We ran optB88-vdW on rock-salt GaP (Fm-3m) and found that its K0 is 81 GPa. Experimentally, GaP (zincblende, F-43m) has a bulk modulus of 88.7 GPa.

When La₃Ge₂N₃O₄ (I4̄m2, tetragonal) is calculated with r2SCAN+D3(BJ) (remark: doubtful: it includes the strain energy of another functional's geometry), the formation energy from the elements is -2.1 eV atom⁻¹.

We ran DFT (PBE) on dilithium carbonate (P6₃/mcm, hexagonal) and found that its atomic volume is 8 Å³/atom. Experimentally, Li2CO3 (C2/c) has a volume of 9.88 Å³/atom (diffraction).

We ran DFT-LDA on a two-dimensional crystal of MoNbS₄ (+3% uniaxial strain in its plane, at right angles to a shortest lattice vector, other dimensions held) and found that its mean density of states in a window of roughly ±0.2 eV centred on EF is 0.469 states/eV per atom.

When CeNi2Si2 (I4/mmm) is calculated with DFT (PBEsol), the mean density of states in a window of roughly ±0.2 eV centred on EF is 1.151 states/eV per atom.

We ran DFT (PBEsol) on Fe₃Y (R3̄m, rhombohedral) and found that its net magnetic moment μ is 1.4 μ_B/atom. Experiment gives Fe3Y (R-3m) a saturation moment per atom of 1.31 μB.

We ran DFT (PBEsol) on PdNi7Ge4Si4 (Pm) (+0.8% uniaxial strain along [001]) and found that its atomic volume is 13 Å³/atom.

We ran DFT (PBEsol) on diphosphorus pentaselenide (Fdd2, orthorhombic) (-2.4% biaxial strain in the (100) plane) and found that its a is 10.21 Å, its b is 21.92 Å, its c-axis length is 6.718 Å, its mass density is 4.038 g/cm³, its mean nearest-neighbour distance is 2.177 Å and its min. Se–1NN distance is 2.093 Å.

We ran DFT (PBEsol) on a two-dimensional crystal of InBiBr₆ (+1.2% biaxial strain in its plane) (remark: without LO-TO splitting) and found that its highest phonon wavenumber at q = 0 (without LO–TO splitting) is 200 cm⁻¹.

When ScB2As3 (P-3m1) (at 4.5 GPa) is calculated with PBEsol+SOC, the mean density of states in a window of roughly ±0.4 eV centred on EF is 0.500 states/eV per atom.

We ran rev-vdW-DF2 on SnGe₇Se₈ (Cm, monoclinic) and found that its a is 8.845 Å, its b is 7.846 Å, its c-axis length is 11.07 Å, its mass density is 5.442 g/cm³, its mean nearest-neighbour distance is 2.600 Å and its conventional unit-cell parameter β is 90.11 °.

We ran Tersoff (force field) on Ge5Si (P3m1) (+1.5% biaxial strain in the (11-20) plane) and found that its atomic volume is 23 Å³/atom.

We ran DFT (PBE) on barium ferroniobate (P4/mmm, tetragonal) (spins alternating (100) planes) and found that its mean density of states in a window of roughly ±0.4 eV centred on EF is 0.172 states/eV per atom, its maximum local spin moment is 3.514 μB and its energy difference E − E(FM start) is -27.09 meV per Fe atom.

When MnTi₂Ca₂O₈ (C2/m, monoclinic) is calculated with DFT-LDA, the maximum local spin moment is 2.874 μB.

We ran PW91 on SnHfSi₂O₈ (I4̄m2, tetragonal) (remark: doubtful: it includes the strain energy of another functional's geometry) and found that its formation energy from the elements is -2.6 eV atom⁻¹.

When Cd5HgS6 (P3m1) is calculated with DFT-LDA, the electron effective mass m* is 0.07 m_0.